DFT results

HSE06@PBE run on tetragonal ordered Ga₀.₂₅Al₀.₇₅N (space group P4̄m2) finished: theoretical lowest direct band-gap energy E_dir = 4.625 eV; vs experiment: Ga0.25Al0.75N (alloy, wurtzite, P63mc): band gap 5.25 eV (film, 300 K, deep-UV photoluminescence)
HSE06@PBE run on orthorhombic BaTeSe (space group Fmmm), +1% (010) biaxial strain finished: theoretical lowest direct band-gap energy E_dir = 1.768 eV